{"formula": "GaN (gallium nitride)", "case": "-1.5% uniaxial strain along [0001], other dimensions held", "xc": "GW (G₀W₀@PBE)", "computed band gap [eV]": 3.23, "experiment": "unstrained GaN (wurtzite, P63mc): band gap 3.4 eV (optical)"}